Simulation summary

Calculations on Ta3NbWMo3 (Cmm2) (-0.5% biaxial strain in the (001) plane) with AM05 yield a DOS within ~0.2 eV of EF of 0.654 states/eV per atom, a strain energy per atom of 0.971 meV per atom and a mean in-plane stress (negative in compression) of -1.772 GPa.
With MS2, we obtain for HgNiAsBr (P3m1, no. 156) a DOS within ~0.2 eV of EF of 0.314 states/eV per atom and a mean carrier speed at the Fermi energy of 5.747 10⁵ m/s.
Calculations on Ni2ZnPb (Fm-3m) (on the lattice of Ni2ZnGe) with PBE yield a DOS within ~0.2 eV of EF of 0.371 states/eV per atom, a mean carrier speed at the Fermi energy of 8.246 10⁵ m/s and a maximum spin magnetic moment on a single atom of 0.000 Bohr magnetons.
Calculations on NbW2MoC4 (Pmm2, no. 25) (under an applied pressure of 5 GPa) with revPBE yield a DOS within ~0.2 eV of EF of 0.364 states/eV per atom.
With PBEsol, we obtain for InCuAu (F-43m, no. 216) a DOS within ~0.2 eV of EF of 0.396 states/eV per atom, an orientationally averaged unscreened plasma frequency of 8.236 eV and an orientation-averaged ρλ product of 8.401 10⁻¹⁶ Ω m².
Calculations on ScMgGe2 (Amm2, no. 38) with PBEsol yield a DOS within ~0.2 eV of EF of 0.453 states/eV per atom and a mean carrier speed at the Fermi energy of 4.372 10⁵ m/s.
With LDA, we obtain for Ni2YLaO6 (P4/mmm, no. 123) a DOS within ~0.2 eV of EF of 0.282 states/eV per atom.
Calculations on PtIrSi4 (P4/mmm, no. 123) with PBEsol yield a DOS within ~0.2 eV of EF of 0.205 states/eV per atom.
Calculations on GeSiCSn (R3m, no. 160) with rSCAN yield a DOS within ~0.2 eV of EF of 0.024 states/eV per atom.
Calculations on L12 FePd3 with PBEsol yield a DOS within ~0.2 eV of EF of 0.923 states/eV per atom, a mean carrier speed at the Fermi energy of 2.734 10⁵ m/s, a spin polarization near EF of -50.61 %, a shear modulus (VRH average) of 78.50 GPa, a Hill-averaged Young's modulus of 208.3 GPa and a C11 of 263.4 GPa. Experiment gives it a C11 of 206 GPa (L12 ordered (Cu3Au type), 80 K).
Calculations on SnTe (Cmcm, no. 63) (uniaxial [100] strain of -1.5%, laterally clamped) with rev-vdW-DF2 (remark: doubtful) yield a DOS within ~0.2 eV of EF of 0.045 states/eV per atom.
With r2SCAN+D3(BJ), we obtain for GeSiSb2Cl2 (Pmm2, no. 25) (fixed GeSiBi2Cl2 cell) a DOS within ~0.2 eV of EF of 0.343 states/eV per atom.